Relaxed structures from a DFT study of P on O's site in ZrSiO4 (I41/amd)

They can include metastable forms and reference structures, such as a clean host or a free molecule. Learned potentials proposed many of the starting structures, and made any amorphous part.

A periodic cell (O167PSi42Zr42, charge +5), relaxed in r2SCAN:
252
Lattice="-13.2452 0 5.988 -6.6226 -13.2452 0 3.3113 3.3113 14.9701" pbc="T T T"
O -4.532 -8.282 0.308
Si -3.309 -5.027 0.734
O -6.586 -10.338 1.231
O -9.524 -12.874 1.694
O -3.315 -6.225 1.821
O -3.316 -3.808 1.833
P -1.294 0.194 1.917
Si -6.621 -4.938 2.239
Zr -3.506 -1.848 2.271
O -5.418 -8.223 2.615
O -7.876 -8.096 2.577
Si -6.473 -10.792 2.739
O -5.455 -1.642 2.675
O -1.3 -1.192 2.793
O -7.816 -11.871 3.022
O -12.017 -11.638 3.295
O -7.832 -4.995 3.323
O -5.409 -4.99 3.324
Si -6.67 -8.19 3.629
Zr -9.94 -4.947 3.739
Zr -3.315 -5.044 3.769
Si -6.683 -1.646 3.756
Zr -10.075 -11.506 3.863
O -6.77 -9.825 4.087
O -3.39 -0.408 4.117
O -9.881 -9.473 4.176
O -3.347 -7.1 4.169
O -9.93 -7.042 4.167
O -9.914 -2.867 4.164
O -3.3 -2.865 4.151
O -13.227 -9.531 4.804
O -13.247 -7.097 4.807
O -6.633 -2.88 4.802
O -6.639 -0.427 4.819
O -6.629 -7.224 4.888
O 0.086 -0.435 4.891
Zr -13.246 -5.048 5.202
Zr -6.634 -4.947 5.232
Si -9.88 -1.646 5.224
Si -3.312 -1.62 5.224
Zr -13.305 -11.595 5.272
Si -9.903 -8.245 5.255
Zr -6.507 -11.715 5.434
O -8.685 -11.595 5.605
O -2.108 -4.979 5.646
O -17.852 -11.662 5.719
O -15.382 -11.58 5.662
O -11.141 -11.541 5.687
O -11.167 -4.951 5.667
O -8.714 -4.972 5.662
O -4.546 -4.979 5.654
O -4.593 -8.358 6.298
O -15.333 -8.31 6.305
O -11.128 -8.276 6.315
O -8.662 -8.305 6.306
O -11.115 -1.652 6.292
O -8.687 -1.657 6.318
O -4.523 -1.641 6.296
O -2.071 -1.605 6.27
Zr -13.122 -1.851 6.596
Si -16.591 -11.618 6.748
Si -9.883 -11.574 6.743
Zr -13.236 -8.302 6.729
Si -9.939 -4.967 6.734
Si -3.322 -4.966 6.73
Zr -6.601 -1.646 6.743
Zr -6.625 -8.17 6.882
O -6.612 -10.354 7.111
O -13.237 -6.212 7.138
O -6.623 -3.726 7.142
O -13.251 -10.379 7.155
O -6.627 -6.143 7.174
O -13.295 -3.767 7.19
O -6.616 0.444 7.155
O 0.025 0.453 7.231
O -16.61 -10.398 7.818
O -9.876 -10.355 7.802
O -9.923 -6.19 7.804
O -3.337 -6.19 7.792
O -9.954 -3.74 7.801
O -3.308 -3.734 7.786
O -9.903 0.408 7.814
O -3.265 0.445 7.791
Si -13.215 -11.589 8.236
Zr -16.535 -8.303 8.214
Zr -3.291 -8.276 8.23
Si -13.256 -5.027 8.237
Si -6.628 -4.913 8.246
Zr -9.879 -1.669 8.245
Zr -3.31 -1.647 8.232
Si -6.606 -11.53 8.275
Zr -9.949 -8.273 8.252
O -12.031 -8.292 8.65
O -12.114 -1.596 8.571
O -5.396 -1.64 8.649
O -14.47 -8.298 8.653
O -7.836 -8.258 8.694
O -5.406 -8.259 8.694
O -7.831 -1.652 8.665
O -1.211 -1.657 8.654
O -18.599 -11.734 9.326
O -14.438 -11.59 9.303
O -11.994 -11.581 9.296
O -14.486 -5.019 9.292
O -12.036 -4.987 9.297
O -7.852 -4.934 9.305
O -5.408 -4.938 9.306
O -1.204 1.716 9.323
O 1.238 1.721 9.325
Zr -16.472 -11.62 9.739
Zr -9.916 -11.577 9.738
Si -13.249 -8.296 9.726
Zr -9.939 -4.974 9.732
Zr -3.315 -4.947 9.711
Si -6.605 -1.642 9.736
Si 0.002 -1.646 9.745
Si -6.621 -8.264 9.775
Si -13.164 -1.609 9.783
O -16.607 -9.533 10.145
O -3.307 -7.039 10.136
O -9.976 -2.868 10.137
O -3.311 -2.856 10.144
O -3.296 -0.418 10.141
O -9.931 -9.489 10.157
O -9.941 -7.056 10.16
O -9.961 -0.449 10.162
O -13.331 -2.884 10.709
O -13.248 -9.507 10.803
O -6.618 -9.483 10.844
O -13.256 -7.072 10.794
O -6.625 -7.043 10.829
O -6.616 -2.861 10.805
O -6.614 -0.421 10.801
O 0.01 -0.416 10.806
Si -16.597 -8.322 11.231
Si -9.939 -8.274 11.236
Si -3.312 -8.257 11.194
Zr -13.251 -5.008 11.212
Zr -6.635 -4.941 11.228
Si -9.946 -1.671 11.239
Si -3.308 -1.636 11.218
Zr -6.584 1.656 11.237
Zr 0.015 1.658 11.26
O -15.313 -11.6 11.647
O -11.169 -4.958 11.646
O -8.727 -4.958 11.643
O -4.542 -4.954 11.641
O -2.092 -4.943 11.632
O -17.743 -11.58 11.698
O -4.506 1.67 11.651
O -2.061 1.679 11.67
O 2.099 1.699 11.68
O -15.372 -8.295 12.294
O -11.158 -8.276 12.306
O -8.716 -8.276 12.316
O -4.517 -8.258 12.293
O -11.179 -1.68 12.3
O -8.724 -1.663 12.298
O -4.526 -1.629 12.294
O -2.089 -1.628 12.296
Zr -13.257 -8.287 12.713
Zr -6.639 -8.272 12.7
Si -9.945 -4.963 12.718
Si -3.314 -4.919 12.686
Zr -0.003 -1.663 12.725
Zr -6.622 -1.646 12.72
Si -3.291 1.683 12.724
Zr -13.248 -1.713 12.789
Si -9.874 1.654 12.754
O -13.248 -10.367 13.147
O -13.256 -6.194 13.131
O -13.26 -3.763 13.118
O -6.632 -3.746 13.143
O -6.617 0.441 13.145
O -6.555 -10.348 13.223
O -6.645 -6.203 13.16
O 0.033 0.442 13.18
O -16.521 -10.369 13.812
O -9.923 -10.352 13.806
O -9.934 -6.184 13.794
O -3.298 -6.139 13.778
O -9.94 -3.748 13.797
O -3.317 -3.711 13.773
O -9.92 0.431 13.809
O -3.301 0.469 13.805
Zr -3.272 -8.166 14.103
Zr -9.964 -8.263 14.22
Si -13.255 -4.98 14.209
Si -6.638 -4.965 14.209
Zr -9.924 -1.662 14.228
Zr -3.313 -1.604 14.199
Si -6.633 1.659 14.216
Si 0.042 1.649 14.259
O -14.465 -8.271 14.634
O -12.027 -8.277 14.641
O -1.216 -1.658 14.642
O -7.84 -1.64 14.638
O -5.396 -1.638 14.645
O -7.817 -8.322 14.689
O -5.311 -8.178 14.679
O -12.029 -1.664 14.652
O -14.473 -4.961 15.277
O -12.035 -4.963 15.279
O -7.843 -4.976 15.302
O -5.412 -4.993 15.274
O -7.842 1.655 15.3
O -5.413 1.667 15.288
O -1.194 1.664 15.333
O 1.26 1.583 15.376
Zr -3.313 -4.847 15.642
Si -13.249 -8.271 15.709
Si -6.578 -8.152 15.659
Zr -9.955 -4.96 15.706
Si -6.623 -1.629 15.708
Zr -9.919 1.661 15.727
Zr -3.366 1.676 15.693
O -16.546 -9.484 16.135
O -9.939 -9.5 16.147
O -9.927 -7.059 16.143
O -9.93 -2.875 16.138
O -3.295 -2.821 16.105
O -9.936 -0.424 16.16
O -3.3 -0.393 16.159
O -13.248 -9.485 16.79
O -13.243 -7.055 16.785
O -13.251 -2.863 16.801
O -6.638 -2.854 16.78
O -6.621 -0.423 16.796
O -6.624 -7.112 16.87
Si -9.954 -8.277 17.206
Zr -13.25 -4.96 17.201
Zr -6.662 -4.896 17.19
Si -9.934 -1.658 17.212
Zr -6.634 1.667 17.207
O -11.158 -4.987 17.631
O -8.712 -4.987 17.641
O -4.559 1.673 17.635
O -8.706 1.718 17.658
O -11.149 -8.27 18.3
O -15.344 -8.247 18.279
O -11.148 -1.669 18.296
O -8.715 -1.679 18.29
Zr -13.232 -8.275 18.685
Si -9.941 -5.001 18.699
Si -9.923 1.708 18.716
O -13.269 -6.206 19.134
O -13.234 -3.755 19.133
O -6.603 2.893 19.14
O -9.885 0.428 19.748
O -9.93 2.887 19.872
Si -13.241 -4.98 20.197
O -12.012 -1.677 20.642

A periodic cell (O63PSi16Zr16, charge +5), relaxed in r2SCAN with forces of up to 0.18 eV/Å left:
96
Lattice="6.6226 -6.6226 5.988 6.6226 6.6226 5.988 -6.6226 -6.6226 5.988" pbc="T T T"
O 1.148 -1.61 2.608
O -1.299 -1.353 2.686
Si -0.018 -1.617 3.738
Zr 3.361 1.614 3.741
O 3.307 -2.954 4.157
O 3.286 -0.487 4.164
O -0.067 -2.901 4.718
O 0.003 -0.459 4.878
Zr -0.012 -4.964 5.204
Si 3.288 -1.718 5.225
O 2.185 -5.012 5.587
O 4.549 1.612 5.642
O -4.509 -5.057 5.683
O -2.066 -4.978 5.662
O 2.118 1.665 5.707
O 4.806 -5.101 6.167
O 4.512 -1.758 6.292
O 2.065 -1.706 6.302
Si 3.259 -4.886 6.723
Zr 6.629 -1.565 6.683
Si 3.363 1.604 6.739
Zr 6.691 4.848 6.668
Si -3.274 -4.997 6.753
Zr -0.013 -1.689 6.772
O 0.043 -6.159 7.14
O 0.045 -3.751 7.118
O 6.645 0.476 7.097
O 6.835 -3.72 7.196
O 6.552 2.887 7.186
P 5.236 -6.25 7.53
O 3.578 -6.291 7.708
O -3.239 -6.222 7.811
O -3.337 -3.775 7.816
O 3.304 0.403 7.811
O 3.411 2.81 7.828
O 3.168 -3.807 7.874
Zr -3.322 -8.289 8.24
Si 0.004 -4.941 8.215
Zr 3.281 -1.646 8.207
Si 6.607 1.634 8.219
Zr 3.203 -8.476 8.264
O 5.385 -1.516 8.548
O 7.853 -1.562 8.607
O -1.235 -8.253 8.663
O 1.19 -8.256 8.675
Si 6.791 -4.219 8.697
O -1.215 -1.634 8.678
O 1.218 -1.613 8.674
O 5.389 -5.205 8.784
O 7.871 -5.177 9.343
O 1.226 -5.021 9.29
O -1.2 -4.93 9.29
O 5.418 1.557 9.316
O 7.828 1.616 9.281
Si 6.591 -1.605 9.605
Zr 9.888 1.612 9.579
Si -0.037 -8.241 9.743
Si 0.005 -1.591 9.749
Zr 3.358 1.588 9.743
Zr 3.2 -4.942 9.811
O 6.502 -3.242 10.045
O 3.271 -7.059 10.121
O 3.37 -2.889 10.141
O 9.898 -2.895 10.145
O 3.315 -9.523 10.153
O 3.329 -0.457 10.154
O 9.962 -0.425 10.172
O -0.01 -9.465 10.805
O -0.025 -7.026 10.794
O 0.037 -2.852 10.793
O 6.619 -0.63 10.866
O 0.027 -0.385 10.874
Zr 0.159 -11.478 11.151
Si 3.315 -8.273 11.216
Zr -0.018 -4.957 11.206
Si 3.355 -1.674 11.223
Si 9.913 -1.677 11.218
Zr 6.735 -5.126 11.394
O 4.571 -4.988 11.551
O 2.105 -4.927 11.643
O 2.094 -8.274 12.277
O 4.539 -8.29 12.29
O 2.125 -1.665 12.293
O 4.577 -1.72 12.287
O 8.687 -1.739 12.31
O 11.146 -1.672 12.313
Si 3.369 -4.971 12.671
Zr 6.595 -1.58 12.818
O 6.605 -3.731 13.099
O 6.624 -6.171 13.222
O 3.361 -6.19 13.744
O 3.348 -3.762 13.753
Zr 3.331 -8.304 14.201
Si 6.604 -4.905 14.249
O 7.863 -4.867 15.282
O 5.416 -4.917 15.368

A periodic cell (O63PSi16Zr16, charge +5), relaxed in r2SCAN with forces of up to 0.21 eV/Å left:
96
Lattice="6.6226 -6.6226 5.988 6.6226 6.6226 5.988 -6.6226 -6.6226 5.988" pbc="T T T"
P 1.331 0.631 1.564
O -1.167 -1.626 2.638
O 1.268 -1.554 2.704
Si 0.013 -1.656 3.757
Zr 3.393 1.697 3.838
O 3.344 -2.897 4.195
O 3.333 -0.437 4.151
O 0.013 -2.899 4.792
O 0.007 -0.45 4.849
Zr 0.009 -4.949 5.235
Si 3.326 -1.645 5.254
O -2.187 -5.028 5.599
O 2.062 1.614 5.588
O 4.496 -5.056 5.69
O 2.057 -4.979 5.676
O 4.516 1.688 5.667
O -4.794 -5.027 6.186
O 2.093 -1.673 6.324
O 4.539 -1.634 6.343
Zr 6.661 -1.598 6.648
Si 3.262 1.635 6.702
Zr 6.61 4.85 6.739
Si 3.265 -5.003 6.766
Si -3.229 -4.856 6.751
Zr 0.014 -1.673 6.781
O 6.436 -3.757 7.12
O -0.045 -6.154 7.154
O -0.052 -3.74 7.157
O 6.543 0.417 7.162
O 6.672 2.85 7.18
O -3.627 -6.218 7.758
O 3.242 -6.22 7.831
O 3.312 -3.775 7.822
O 3.297 0.414 7.778
O 3.269 2.849 7.78
O -3.127 -3.763 7.882
Zr 3.326 -8.29 8.243
Si -0.019 -4.942 8.239
Zr 3.257 -1.708 8.238
Si 6.628 1.618 8.238
Zr -3.255 -8.444 8.275
O 7.881 -1.489 8.568
O -1.204 -8.232 8.674
O 1.232 -8.243 8.66
Si 6.252 -3.866 8.717
O 5.508 -2.105 8.689
O -1.198 -1.585 8.704
O 1.221 -1.625 8.703
O 7.815 -5.03 8.807
O -1.243 -5.029 9.31
O 1.182 -4.933 9.318
O 5.412 1.628 9.305
O 7.822 1.577 9.332
O 5.333 -4.987 9.367
Zr 3.357 1.614 9.589
Si 0.026 -8.228 9.73
Si 6.762 -1.636 9.696
Zr 3.239 -5.018 9.759
Si 0.007 -1.585 9.79
Zr 9.883 1.608 9.755
O 3.351 -0.457 10.147
O 3.323 -9.579 10.165
O 3.345 -7.112 10.161
O 6.904 -3.216 10.228
O 3.297 -2.909 10.169
O 9.91 -2.872 10.163
O 9.935 -0.444 10.175
O 0.011 -9.459 10.783
O 0.032 -7.03 10.808
O -0.022 -2.848 10.825
O 6.576 -0.58 10.854
O -0.003 -0.379 10.918
Zr -0.179 -11.478 11.141
Si 3.349 -8.338 11.225
Zr -0.001 -4.954 11.228
Si 3.333 -1.684 11.232
Si 9.921 -1.659 11.249
Zr 6.527 -5.109 11.351
O 2.061 -5.031 11.666
O 4.506 -4.969 11.712
O 2.123 -8.379 12.289
O 4.564 -8.301 12.31
O 2.106 -1.656 12.317
O 4.555 -1.73 12.323
O 8.671 -1.696 12.284
O 11.143 -1.657 12.325
Si 3.266 -5.009 12.747
Zr 6.64 -1.588 12.829
O 6.645 -3.728 13.106
O 6.633 -6.17 13.208
O 3.315 -6.208 13.824
O 3.222 -3.798 13.83
Zr 3.378 -8.246 14.226
Si 6.645 -4.913 14.24
O 5.384 -4.879 15.278
O 7.832 -4.936 15.369

A periodic cell (O63PSi16Zr16, charge +7), relaxed in r2SCAN with forces of up to 0.30 eV/Å left:
96
Lattice="6.6226 -6.6226 5.988 6.6226 6.6226 5.988 -6.6226 -6.6226 5.988" pbc="T T T"
O 1.205 -1.733 2.704
Zr 3.407 1.409 3.889
O 3.501 -3.031 4.096
O 3.49 -0.591 4.114
Si 0.666 -1.742 4.201
O -0.183 -0.486 4.746
O -0.204 -2.973 4.754
Si 3.356 -1.827 5.15
Zr -0.065 -4.988 5.28
O -4.582 -5.017 5.623
O 2.285 -4.98 5.555
O 1.768 -1.759 5.563
O 2.072 1.49 5.739
O 4.517 1.593 5.713
O -2.151 -4.856 5.774
O 4.327 -1.786 6.417
O 4.881 -4.833 6.484
Zr 6.711 4.877 6.639
Zr 6.54 -1.547 6.672
Si -3.426 -4.986 6.774
Zr -0.154 -1.719 6.761
Si 3.287 1.585 6.798
Si 3.195 -4.96 6.86
O 0.068 -3.774 7.145
O 6.629 0.453 7.149
O -0.034 -6.197 7.181
O 6.666 -6.235 7.202
O 6.51 2.909 7.214
O 6.79 -3.763 7.6
P 5.892 -5.056 7.721
O -3.293 -6.194 7.832
O 3.147 -6.241 7.83
O 3.328 2.832 7.836
O 3.031 -3.736 7.889
O 3.277 0.366 7.859
Zr -3.263 -8.328 8.173
Si -0.042 -4.971 8.241
Zr 3.123 -8.342 8.253
Si 6.558 1.659 8.252
Zr 3.308 -1.667 8.369
O 1.198 -1.638 8.543
O -1.219 -8.363 8.631
O 7.854 -1.773 8.627
O 5.408 -1.52 8.603
O 1.156 -8.344 8.717
O -1.239 -1.791 8.679
Si 7.999 -3.512 8.942
O 5.27 -5.115 9.077
O -1.278 -4.846 9.286
O 7.793 1.619 9.303
O 1.123 -5.064 9.364
O 7.969 -5.066 9.433
O 5.374 1.536 9.355
Zr 9.832 1.607 9.584
Zr 3.157 -5.015 9.748
Si 0.04 -1.706 9.686
Si 6.553 -1.576 9.705
Zr 3.333 1.638 9.735
Si -0.081 -8.347 9.777
O 3.277 -9.52 10.123
O 3.35 -7.119 10.108
O 9.608 -2.937 10.109
O 3.342 -2.892 10.169
O 10.013 -0.488 10.158
O 3.317 -0.448 10.2
O 6.828 -3.096 10.269
O -0.158 -7.091 10.807
O 0.1 -2.895 10.795
O 0.005 -0.484 10.76
O -0.091 -9.538 10.9
O 6.63 -0.526 10.877
Zr 0.121 -11.67 10.987
Si 3.253 -8.311 11.207
Zr 6.624 -5.124 11.204
Zr -0.033 -4.973 11.232
Si 3.344 -1.681 11.243
Si 9.894 -1.712 11.249
O 4.512 -4.992 11.545
O 2.048 -5 11.635
O 4.444 -8.368 12.338
O 2.013 -8.243 12.261
O 2.118 -1.663 12.309
O 4.579 -1.723 12.283
O 8.664 -1.715 12.321
O 11.144 -1.724 12.347
Si 3.315 -4.969 12.639
Zr 6.609 -1.642 12.815
O 6.573 -3.783 13.026
O 6.515 -6.248 13.126
O 3.307 -6.195 13.728
O 3.283 -3.779 13.729
O 2.807 -10.35 13.852
Si 6.555 -4.977 14.136
Zr 3.394 -8.173 14.187
O 7.811 -4.956 15.196
O 5.381 -5.007 15.296

A periodic cell (O167PSi42Zr42, charge +7), relaxed in r2SCAN with forces of up to 0.15 eV/Å left:
252
Lattice="-13.2452 0 5.988 -6.6226 -13.2452 0 3.3113 3.3113 14.9701" pbc="T T T"
O -4.544 -8.2 0.301
Si -3.304 -4.871 0.724
O -6.539 -12.833 1.249
O -6.419 -10.364 1.605
P -7.317 -11.649 1.754
O -3.321 -6.107 1.793
O -3.298 -3.69 1.834
O -10.087 -12.798 1.876
Si -6.604 -4.92 2.238
Zr -3.507 -1.646 2.281
O -5.391 -8.366 2.616
O -7.859 -8.139 2.585
O -5.466 -1.638 2.671
Si -5.182 -10.084 2.963
O -7.948 -11.7 3.105
O -7.818 -4.973 3.31
O -5.387 -4.967 3.312
O -12.089 -11.599 3.373
Si -6.716 -8.177 3.684
Zr -9.918 -4.94 3.738
Zr -10.068 -11.56 3.805
Zr -3.299 -4.946 3.77
Si -6.693 -1.629 3.751
O -3.34 -7.113 4.107
O -9.924 -2.847 4.149
O -3.274 -2.846 4.139
O -3.256 -0.449 4.143
O -9.885 -9.478 4.164
O -9.932 -7.043 4.161
O -6.412 -9.69 4.27
O -0.136 -0.429 4.739
O -13.241 -9.496 4.821
O -13.255 -7.068 4.814
O -6.621 -7.118 4.846
O -6.638 -2.862 4.798
O -6.662 -0.413 4.82
Si -9.903 -8.26 5.234
Zr -13.233 -5.005 5.237
Zr -6.62 -4.925 5.233
Si -9.89 -1.622 5.197
Si -3.298 -1.649 5.242
Zr -6.575 -11.707 5.259
Zr -13.285 -11.572 5.287
O -17.814 -11.627 5.626
O -8.691 -11.581 5.597
O -8.704 -4.984 5.642
O -4.533 -4.967 5.647
O -2.107 -4.976 5.649
O -11.144 -11.595 5.68
O -11.157 -4.961 5.664
O -15.386 -11.425 5.753
O -15.346 -8.269 6.289
O -11.119 -8.272 6.307
O -8.651 -8.309 6.267
O -4.603 -8.308 6.286
O -11.113 -1.615 6.288
O -8.691 -1.647 6.29
O -4.531 -1.644 6.288
O -2.12 -1.663 6.356
Si -9.887 -11.595 6.725
Zr -13.193 -8.276 6.706
Si -9.925 -4.992 6.715
Si -3.319 -4.975 6.734
Zr -13.121 -1.744 6.66
Zr -6.589 -1.639 6.728
Si -16.643 -11.576 6.756
Zr -6.634 -8.208 6.832
Zr -0.146 -1.698 6.825
O -6.594 -10.373 7.055
O -13.243 -6.173 7.149
O -6.616 -3.731 7.139
O 0.007 0.428 7.148
O -13.194 -10.348 7.163
O -6.613 -6.161 7.166
O -13.289 -3.703 7.218
O -6.629 0.456 7.163
O -9.893 -10.373 7.789
O -17.025 -10.314 7.828
O -9.911 -6.212 7.789
O -3.32 -6.215 7.779
O -9.932 -3.76 7.764
O -3.315 -3.755 7.806
O -3.257 0.427 7.789
O -9.892 0.469 7.822
Zr -16.43 -8.079 8.117
Si -13.199 -11.569 8.231
Si -6.598 -11.559 8.2
Zr -9.948 -8.302 8.229
Zr -3.318 -8.301 8.194
Si -13.252 -4.974 8.246
Si -6.619 -4.931 8.234
Zr -9.828 -1.709 8.158
Zr -3.329 -1.66 8.261
O -12.033 -8.267 8.633
O -7.795 -1.663 8.609
O -14.476 -8.332 8.655
O -7.851 -8.282 8.652
O -5.416 -8.283 8.655
O -12.012 -1.687 8.704
O -1.2 -1.652 8.688
O -5.385 -1.638 8.667
O -11.994 -11.615 9.309
O -14.445 -11.5 9.281
O -14.485 -5.035 9.294
O -12.026 -4.955 9.302
O -7.84 -4.969 9.297
O -5.405 -4.933 9.308
O -1.188 1.689 9.279
O 1.24 1.682 9.277
O -18.481 -11.646 9.431
Si -13.234 -8.296 9.72
Si -6.635 -8.283 9.72
Zr -9.924 -5.03 9.708
Zr -3.319 -4.963 9.721
Si -6.612 -1.646 9.728
Si 0.064 -1.64 9.722
Zr -3.267 1.648 9.711
Zr -16.387 -11.808 9.864
O -16.937 -9.569 10.06
O -9.956 -9.514 10.141
O -9.957 -7.086 10.143
O -3.365 -7.059 10.12
O -9.775 -2.957 10.061
O -9.729 -0.547 10.093
O -3.286 -0.431 10.146
O -3.312 -2.877 10.161
Si -12.541 -1.709 10.213
O -13.43 -2.927 10.745
O -13.222 -9.516 10.783
O -6.64 -9.498 10.797
O -13.267 -7.079 10.787
O -6.65 -7.058 10.778
O -6.651 -2.855 10.813
O -6.673 -0.429 10.801
O 0.063 -0.416 10.795
Si -9.849 -1.778 11.141
Si -16.664 -8.326 11.174
Si -9.991 -8.3 11.214
Si -3.38 -8.275 11.168
Zr -13.255 -5 11.223
Zr -6.634 -4.95 11.212
Si -3.298 -1.648 11.221
Zr -6.533 1.659 11.246
Zr 0.038 1.651 11.225
O -11.157 -4.948 11.63
O -11.441 -1.707 11.57
O -4.478 1.66 11.646
O -17.73 -11.75 11.71
O -15.296 -11.632 11.685
O -8.717 -4.99 11.665
O -4.547 -5.009 11.653
O -2.103 -4.99 11.657
O -2.027 1.685 11.664
O -15.401 -8.411 12.186
O -11.188 -8.285 12.304
O -8.765 -8.291 12.29
O -4.546 -8.269 12.339
O -4.526 -1.63 12.289
O -2.077 -1.633 12.294
O -8.865 -1.709 12.386
Zr -6.738 -8.267 12.6
Zr -13.279 -8.291 12.69
Si -9.952 -4.96 12.721
Si -3.328 -4.989 12.711
Zr -6.6 -1.66 12.723
Zr 0.02 -1.619 12.725
Si -3.26 1.686 12.716
Si -9.893 1.589 12.777
O -13.232 -10.376 13.128
O -13.274 -6.198 13.13
O -6.584 -6.228 13.148
O -13.251 -3.754 13.148
O -6.629 -3.761 13.137
O -6.599 0.423 13.146
O -6.453 -10.278 13.244
O 0.101 0.504 13.199
O -16.544 -10.406 13.799
O -9.9 -10.34 13.793
O -9.941 -6.182 13.797
O -10.001 -3.726 13.789
O -3.35 -3.743 13.77
O -9.912 0.367 13.837
O -3.285 0.471 13.793
O -3.313 -6.197 13.851
Zr -3.171 -8.319 13.992
Zr -9.983 -8.26 14.221
Si -13.261 -4.987 14.214
Si -6.649 -4.987 14.2
Zr -3.289 -1.59 14.183
Si -6.617 1.655 14.207
Si 0.099 1.718 14.291
Zr -9.844 -1.684 14.36
O -14.489 -8.28 14.6
O -12.036 -8.268 14.629
O -7.641 -8.24 14.571
O -5.363 -1.659 14.635
O -11.997 -1.645 14.563
O -1.209 -1.592 14.629
O -7.792 -1.653 14.651
O -14.479 -4.962 15.288
O -12.039 -4.985 15.284
O -5.428 -5.015 15.283
O -7.865 -4.947 15.276
O -7.838 1.653 15.278
O -5.396 1.675 15.275
O -1.186 1.689 15.303
O -5.024 -8.128 15.482
O 1.286 1.735 15.48
Zr -3.374 -4.81 15.618
Si -13.271 -8.265 15.685
Zr -9.965 -4.977 15.714
Si -6.567 -1.635 15.72
Zr -9.922 1.647 15.717
Zr -3.339 1.68 15.682
Si -6.72 -8.226 15.858
O -16.614 -9.506 16.12
O -9.911 -9.478 16.136
O -9.909 -7.063 16.138
O -3.256 -2.838 16.127
O -3.298 -0.4 16.134
O -9.914 -2.882 16.177
O -9.906 -0.449 16.186
O -13.262 -9.477 16.768
O -13.268 -7.051 16.769
O -13.184 -2.855 16.777
O -6.605 -2.854 16.786
O -6.59 -0.416 16.785
O -6.823 -7.011 16.886
Si -9.957 -8.272 17.222
Zr -13.261 -4.943 17.191
Zr -6.701 -4.903 17.216
Zr -6.624 1.676 17.184
Si -9.913 -1.666 17.259
O -11.175 -4.993 17.634
O -8.74 -4.95 17.642
O -11.132 1.645 17.626
O -8.697 1.677 17.637
O -4.559 1.694 17.62
O -15.359 -8.281 18.207
O -11.179 -8.259 18.295
O -11.133 -1.656 18.32
O -8.692 -1.665 18.314
Zr -13.211 -8.239 18.657
Si -9.961 -4.974 18.707
Si -9.918 1.639 18.688
O -13.293 -6.171 19.124
O -13.237 -3.712 19.115
O -6.599 2.932 19.134
O -9.897 0.445 19.799
O -9.936 2.863 19.78
Si -13.265 -4.935 20.17
O -12.006 -1.609 20.64

A periodic cell (O63PSi16Zr16, charge +7), relaxed in HSE06:
96
Lattice="6.6226 -6.6226 5.988 6.6226 6.6226 5.988 -6.6226 -6.6226 5.988" pbc="T T T"
O 1.177 -1.67 2.555
Si 0.131 -1.617 3.755
Zr 3.464 1.366 3.874
O 3.221 -2.931 4.136
O 3.322 -0.567 4.169
O -0.08 -2.856 4.734
O 0.179 -0.43 4.823
Zr -0.067 -4.942 5.263
Si 3.306 -1.778 5.252
O 4.576 -4.78 5.593
O 2.1 -5.073 5.692
O -4.69 -4.958 5.722
O 2.138 1.558 5.713
O 4.57 1.593 5.702
O -2.222 -4.807 5.757
O 2.103 -1.729 6.324
O 4.535 -1.732 6.301
Si 3.359 -4.839 6.64
Zr 6.577 -1.428 6.635
Zr 6.717 4.872 6.568
Zr 0.043 -1.662 6.704
Si -3.477 -4.912 6.802
Si 3.341 1.603 6.781
O 6.366 -6.154 7.1
O 0.022 -3.736 7.111
O -0.075 -6.163 7.172
O 6.674 0.506 7.164
O 6.542 2.924 7.184
O 3.835 -6.209 7.639
O 3.33 2.844 7.834
O -3.287 -6.135 7.858
O 3.291 -3.806 7.859
O 3.35 0.414 7.86
Zr 3.145 -8.433 8.22
Zr -3.312 -8.29 8.204
P 5.332 -6.242 8.183
Si -0.013 -4.926 8.215
Zr 3.281 -1.626 8.223
Si 6.598 1.713 8.273
O 5.427 -1.605 8.543
O 7.842 -1.838 8.6
O -1.217 -1.736 8.603
O 1.219 -1.631 8.606
O -1.241 -8.334 8.686
O 1.16 -8.303 8.681
O 5.409 -7.759 8.697
O 5.364 -5.215 9.272
O 1.214 -5.006 9.281
O -1.214 -4.85 9.313
Si 8.276 -3.336 9.273
O 7.813 1.654 9.339
O 7.988 -4.903 9.399
O 5.384 1.655 9.354
Si 0.013 -1.672 9.663
Si 6.519 -1.561 9.689
Zr 9.899 1.677 9.691
Si -0.048 -8.317 9.778
Zr 3.193 -4.842 9.825
Zr 3.303 1.661 9.783
O 3.231 -7 10.029
O 3.299 -9.439 10.112
O 3.361 -2.805 10.129
O 9.985 -0.478 10.09
O 9.619 -2.917 10.202
O 3.35 -0.385 10.167
O 6.912 -2.987 10.413
O -0.028 -0.466 10.746
O -0.073 -7.024 10.777
O 0.078 -2.882 10.754
O 6.571 -0.472 10.829
O 0.013 -9.475 10.936
Zr -0.029 -11.642 11.01
Si 3.279 -8.183 11.151
Zr 6.683 -5.05 11.246
Zr 0.007 -4.931 11.213
Si 3.36 -1.598 11.219
Si 9.9 -1.613 11.245
O 2.083 -4.86 11.649
O 4.535 -4.897 11.597
O 4.531 -8.164 12.217
O 2.09 -8.152 12.264
O 11.143 -1.78 12.271
O 4.573 -1.683 12.29
O 2.126 -1.604 12.27
O 8.69 -1.553 12.341
Si 3.337 -4.863 12.69
Zr 6.582 -1.582 12.82
O 6.66 -3.724 13.021
O 6.598 -6.181 13.108
O 3.301 -6.093 13.755
O 3.301 -3.697 13.79
O 2.881 -10.261 13.902
Zr 3.474 -8.058 14.043
Si 6.627 -4.923 14.13
O 5.405 -4.929 15.206
O 7.827 -4.922 15.239
